DFT results

## PtZrGe2 (space group P4/nmm), at 2 GPa
DFT-r2SCAN results
lattice constant a: 3.866 Å
lattice constant c: 9.170 Å
density: 10.46 g/cm³
mean distance to the nearest neighbour: 2.690 Å
shortest distance from Zr to its first shell of neighbours: 2.818 Å
longest distance from Zr to its first shell of neighbours: 3.103 Å

## Pd7Pb (space group Fm-3m), at 8 GPa
BEEF-vdW results
volume: 15.9 Å³/atom

## 1T-PtS2, +2% equibiaxial strain in (10-10)
r2SCAN+D3(BJ) results
hole mass (harmonic mean over directions): 0.506 m_e
energy relative to the unstrained cell: 5.271 meV/atom
mean in-plane stress, positive in tension: 2.237 GPa

## GaAlFeTa6 (space group P-6)
PBEsol+DMFT results
computed band gap: 0.00 eV

## Sc2BaSe4O12 (space group P-1)
mBEEF results
mean electron effective mass: 1.43 m_e

## SnGa2GeO7 (space group Cm), at the lattice parameters of In2SnGeO7
DFT-PBEsol results
remark: doubtful
hole mass (harmonic mean over directions): 1.724 m_e

## Ir2ScHf (space group P4_2/mmc)
DFT-PBEsol results
formation energy: -0.93 eV/atom

## Zn3N2 (space group C2/m)
MACE-MPA-0 (machine-learned potential) results
lowest optical phonon at the zone centre (negative if imaginary): -28.18 cm⁻¹

## ordered VSnS2.5Se1.5 (space group Pm)
HSE06+D3(BJ) results
net magnetic moment: 0.18 μB/atom

## ZnK2Rb2P2 (space group R-3m)
DFT-PBEsol results
mean electron effective mass: 0.26 m_e

## ScCr2Ge2 (space group I4/mmm)
HSEsol results
volume: 16.8 Å³/atom

## FePdAs (space group P4/nmm), on the lattice of FePdP
DFT-r2SCAN results
mean distance to the nearest neighbour: 2.319 Å
mean distance from the As site to its 5 nearest neighbours: 2.312 Å

## Nb2SrO6 (space group P-31m), -0.8% equibiaxial strain in (0001)
DFT-HSE06 results
lattice constant a: 5.249 Å
lattice constant c: 5.380 Å
density: 4.778 g/cm³
mean distance to the nearest neighbour: 2.036 Å
shortest distance from Nb to its first shell of neighbours: 1.971 Å
longest distance from Nb to its first shell of neighbours: 1.971 Å
measured: unstrained Nb2SrO6 (monoclinic, P21/c): density 5.11 g/cm³ (298 K)

## W2NiLa2Sr2O12 (space group R-3m)
DFT-PBEsol results
largest spin moment on one atom: 1.511 μB
measured: W2NiLa2Sr2O12 (R-3): ordered moment 1.84 μB (for Ni, 1.7 K, neutron powder diffraction)

## Ni7Rh (space group Fm-3m)
DFT-PBEsol results
density of states within about 0.2 eV of the Fermi level: 1.715 states/eV per atom
spin polarisation near the Fermi level: -61.86 %
largest spin moment on one atom: 0.759 μB

## CoNiAl2 (space group P21/m)
DFT-HSE06 results
density of states within about 0.2 eV of the Fermi level: 0.275 states/eV per atom